DFT results

1. ordered Sr3As1.5P0.5 in #8: PBEsol aggregate compressional wave velocity V_P 3.774 km s⁻¹, transverse acoustic velocity v_T in polycrystalline form 2.042 km s⁻¹, elastic Debye temperature θ_D 215.8 K
2. Ga4WHf in #216: PET-OMat-S (machine-learned potential) aggregate compressional wave velocity V_P 3.365 km s⁻¹, transverse acoustic velocity v_T in polycrystalline form 0.620 km s⁻¹, elastic Debye temperature θ_D 83.66 K
3. Ga2Al2As3Sb in C2: rev-vdW-DF2 aggregate compressional wave velocity V_P 4.909 km s⁻¹, transverse acoustic velocity v_T in polycrystalline form 2.860 km s⁻¹, elastic Debye temperature θ_D 322.3 K
4. RuO2 in Pa-3: PET-OMAD-S (machine-learned potential) aggregate compressional wave velocity V_P 7.974 km s⁻¹, transverse acoustic velocity v_T in polycrystalline form 4.439 km s⁻¹, elastic Debye temperature θ_D 699.2 K; vs expt.: RuO2 (P42/mnm): Debye temperature = 544 K (single crystal, calorimetric, T^3 term of specific heat down to 2 K)
5. AgCuY2Se4 in #8: PBEsol aggregate compressional wave velocity V_P 3.707 km s⁻¹, transverse acoustic velocity v_T in polycrystalline form 1.944 km s⁻¹, elastic Debye temperature θ_D 226.1 K
6. ZnLiNaSeS in #8: HSE06 aggregate compressional wave velocity V_P 4.416 km s⁻¹, transverse acoustic velocity v_T in polycrystalline form 2.522 km s⁻¹, elastic Debye temperature θ_D 308.6 K
7. Sr2NF in Fd-3m: PET-MAD-S 1.6 (machine-learned potential) aggregate compressional wave velocity V_P 5.062 km s⁻¹, transverse acoustic velocity v_T in polycrystalline form 3.071 km s⁻¹, elastic Debye temperature θ_D 379.0 K
8. Au2PtBa3As3 in #155: HSE12 aggregate compressional wave velocity V_P 3.540 km s⁻¹, transverse acoustic velocity v_T in polycrystalline form 1.966 km s⁻¹, elastic Debye temperature θ_D 217.3 K
9. Ti2Fe3Si in #164: r²SCAN aggregate compressional wave velocity V_P 7.991 km s⁻¹, transverse acoustic velocity v_T in polycrystalline form 4.726 km s⁻¹, elastic Debye temperature θ_D 685.8 K
10. TaNa3Se3S in #8: HSE06 aggregate compressional wave velocity V_P 2.882 km s⁻¹, transverse acoustic velocity v_T in polycrystalline form 1.288 km s⁻¹, elastic Debye temperature θ_D 137.1 K
11. InCdRhIr in #216: PET-OMat-S (machine-learned potential) aggregate compressional wave velocity V_P 4.325 km s⁻¹, transverse acoustic velocity v_T in polycrystalline form 2.218 km s⁻¹, elastic Debye temperature θ_D 287.8 K
12. TiRu3C in Pm-3m: MACE-MPA-0 (machine-learned potential) aggregate compressional wave velocity V_P 6.794 km s⁻¹, transverse acoustic velocity v_T in polycrystalline form 3.379 km s⁻¹, elastic Debye temperature θ_D 479.8 K
13. Ag3Mo in #47: PBEsol aggregate compressional wave velocity V_P 4.543 km s⁻¹, transverse acoustic velocity v_T in polycrystalline form 2.176 km s⁻¹, elastic Debye temperature θ_D 287.6 K
14. ordered In0.2Ga0.4Al0.4N in #8: PET-MAD-S 1.6 (machine-learned potential) aggregate compressional wave velocity V_P 7.813 km s⁻¹, transverse acoustic velocity v_T in polycrystalline form 4.427 km s⁻¹, elastic Debye temperature θ_D 645.2 K
15. CuPd in #166: PBEsol aggregate compressional wave velocity V_P 5.099 km s⁻¹, transverse acoustic velocity v_T in polycrystalline form 2.566 km s⁻¹, elastic Debye temperature θ_D 363.2 K
16. BiCaNa in #216: PET-OMat-S (machine-learned potential) aggregate compressional wave velocity V_P 3.170 km s⁻¹, transverse acoustic velocity v_T in polycrystalline form 1.824 km s⁻¹, elastic Debye temperature θ_D 183.1 K
17. PbCuSc in #216: PET-MAD-S 1.6 (machine-learned potential) aggregate compressional wave velocity V_P 4.033 km s⁻¹, transverse acoustic velocity v_T in polycrystalline form 2.295 km s⁻¹, elastic Debye temperature θ_D 276.1 K
18. TaHfVC3 in #44: PBEsol aggregate compressional wave velocity V_P 7.049 km s⁻¹, transverse acoustic velocity v_T in polycrystalline form 4.252 km s⁻¹, elastic Debye temperature θ_D 635.7 K
19. Cu3In2RhO6 in C2/m: PBEsol aggregate compressional wave velocity V_P 5.497 km s⁻¹, transverse acoustic velocity v_T in polycrystalline form 2.427 km s⁻¹, elastic Debye temperature θ_D 347.2 K
20. ordered Hf1.5Ti1.5Fe2Ni in #139: PBEsol aggregate compressional wave velocity V_P 5.053 km s⁻¹, transverse acoustic velocity v_T in polycrystalline form 2.338 km s⁻¹, elastic Debye temperature θ_D 326.1 K
21. CsRbIBr in Imm2: vdW-DF-cx aggregate compressional wave velocity V_P 2.278 km s⁻¹, transverse acoustic velocity v_T in polycrystalline form 1.158 km s⁻¹, elastic Debye temperature θ_D 106.8 K
22. SiGe4C in #8: SevenNet-l3i5 (machine-learned potential) (remark: doubtful: it relaxed to a cell whose proportions differ from the given one's by over 8%) aggregate compressional wave velocity V_P 4.548 km s⁻¹, transverse acoustic velocity v_T in polycrystalline form 2.253 km s⁻¹, elastic Debye temperature θ_D 284.1 K
23. NiAuCo in #107: PBEsol aggregate compressional wave velocity V_P 4.690 km s⁻¹, transverse acoustic velocity v_T in polycrystalline form 2.337 km s⁻¹, elastic Debye temperature θ_D 334.2 K
24. TiNbGe in Pmmn: PBEsol aggregate compressional wave velocity V_P 5.649 km s⁻¹, transverse acoustic velocity v_T in polycrystalline form 2.781 km s⁻¹, elastic Debye temperature θ_D 364.5 K
25. Al2PtLi in #225: PET-OMAD-S (machine-learned potential) aggregate compressional wave velocity V_P 4.928 km s⁻¹, transverse acoustic velocity v_T in polycrystalline form 2.545 km s⁻¹, elastic Debye temperature θ_D 354.1 K
26. RhV2 in #227: PET-OMat-S (machine-learned potential) aggregate compressional wave velocity V_P 6.191 km s⁻¹, transverse acoustic velocity v_T in polycrystalline form 3.390 km s⁻¹, elastic Debye temperature θ_D 472.6 K
27. AuRh2Co in #119: PBEsol aggregate compressional wave velocity V_P 5.023 km s⁻¹, transverse acoustic velocity v_T in polycrystalline form 2.623 km s⁻¹, elastic Debye temperature θ_D 364.7 K
28. TaTiNb4Si4 in P4/m: PBEsol aggregate compressional wave velocity V_P 6.999 km s⁻¹, transverse acoustic velocity v_T in polycrystalline form 4.121 km s⁻¹, elastic Debye temperature θ_D 546.5 K
29. PtIrMo6 in #200: PBEsol aggregate compressional wave velocity V_P 5.720 km s⁻¹, transverse acoustic velocity v_T in polycrystalline form 2.758 km s⁻¹, elastic Debye temperature θ_D 373.3 K
30. SnGe2Si6C in Cm: PET-MAD-S 1.6 (machine-learned potential) aggregate compressional wave velocity V_P 6.660 km s⁻¹, transverse acoustic velocity v_T in polycrystalline form 3.918 km s⁻¹, elastic Debye temperature θ_D 478.4 K
31. Ru3LuB in #221: SevenNet-l3i5 (machine-learned potential) aggregate compressional wave velocity V_P 4.748 km s⁻¹, transverse acoustic velocity v_T in polycrystalline form 1.993 km s⁻¹, elastic Debye temperature θ_D 274.8 K
32. Ba6ZrS8 in Fm-3m: PET-OMAD-S+D3(BJ) (machine-learned potential) aggregate compressional wave velocity V_P 4.402 km s⁻¹, transverse acoustic velocity v_T in polycrystalline form 2.449 km s⁻¹, elastic Debye temperature θ_D 258.8 K